Computed values

r²SCAN gives Ag2Nb(S2)(P2S6) (Pnma) a volume of 21.6 Å3/atom. In experiments on it, the volume is 20.92 Å³/atom (diffraction).
PBE gives orthorhombic EuF3 an E_form of -3.61 eV atom⁻¹. Experiment gives it a formation enthalpy of -4.238 eV/atom (298 K).
AM05 gives TlCr5Se8 (C2/m) (remark: in its own antiferromagnetic order) a net spin moment of 0.00 Bohr magnetons per atom.
PBEsol predicts that HoMnO3 (P6_3cm) has an elastic stiffness coefficient c33 of 346 GPa, an elastic stiffness coefficient c44 of 95.0 GPa and an elastic stiffness coefficient c66 of 57.8 GPa.
rVV10 gives half-Heusler ZrCoSb an a-axis length of 6.147 Å. Measurements on it find a = 6.068 Å (half-Heusler).
r2SCAN+U predicts that orthoferrite SmFeO3 has an E_form of -2.84 eV atom⁻¹. When it is measured, the formation enthalpy is -1355 kJ/mol (298.15 K, solid-state electrochemical cells and DSC).
HSE06+D3 predicts that GdAlO3 perovskite has a Gd spin moment of 6.87 Bohr magnetons. Measurements on it find an ordered moment of 6.1 μB (for Gd, below 0.83 of the Néel temperature, neutron diffraction).
HSE06+D3 gives Cr3B4 (Immm) (remark: in its own antiferromagnetic order) a net spin moment of 0.00 Bohr magnetons per atom.